Simulation summary

Crystal & Symmetry & Case & measured & Functional & Remark & Highest-frequency Γ mode without LO–TO splitting [1/cm] \\
\hline
CdCl$_6$KSb & P312 & -3% biaxial strain in the (0001) plane & - & PBEsol & without LO-TO splitting & 250 \\
Ca$_2$OPo & P4/nmm & - & - & LDA & without LO-TO splitting & 443 \\
CHfInSc$_2$ & P4/mmm & +1% uniaxial strain along [110] & - & MACE-MPA-0 (machine-learned potential) & without LO-TO splitting & 374 \\
TaAs (tantalum monoarsenide) & I4$_1$md & +1% uniaxial strain along [001] & unstrained TaAs (non-centrosymmetric body-centred tetragonal, I41md): highest zone-centre phonon = 260.9 cm⁻¹ (single crystal, 300 K, polarized Raman scattering) & PBEsol & without LO-TO splitting & 257 \\
CdHg$_2$MgSe$_4$ & I$\bar{4}$2m & +0.8% uniaxial strain along [100] & - & r²SCAN & without LO-TO splitting & 274 \\
Ti3Au & P4/mmm & +1% biaxial strain in the (001) plane & - & PBEsol & without LO-TO splitting & 289 \\
CuAl2-type NiTa$_2$ & - & +1% biaxial strain in the (100) plane & - & EAM (force field) & without LO-TO splitting & 292 \\
Ba$_3$Bi$_2$ & P$\bar{3}$m1 & on the lattice of Sr3Bi2 & - & r²SCAN & without LO-TO splitting & 122 \\
NiAs-type AlP & P63/mmc & at 2 GPa & - & MACE-MPA-0 (machine-learned potential) & without LO-TO splitting & 299 \\
BiCl$_6$K$_2$Li & R3 & - & - & PBEsol & without LO-TO splitting & 263 \\
Ge$_2$IrSr & R$\bar{3}$m & +1.5% biaxial strain in the (0001) plane & - & PET-OMAD-S (machine-learned potential) & without LO-TO splitting & 183 \\
MgSSe$_2$Zn$_2$ & I$\bar{4}$m2 & - & - & PBEsol & without LO-TO splitting & 340 \\
stannite-type Cu$_2$GeHgTe$_4$ & - & - & - & PBEsol & without LO-TO splitting & 220 \\
HgPb$_3$Te$_4$ & Cmmm & - & - & GFN1-xTB (tight binding) & without LO-TO splitting & 161 \\
CdScCsF$_{6}$ & P312, No. 149 & - & - & PET-MAD-S 1.6 (machine-learned potential) & without LO-TO splitting & 482 \\
LiAlO$_2$ (lithium aluminium oxide) & P4$_1$2$_1$2 & - & - & PBEsol & without LO-TO splitting & 824 \\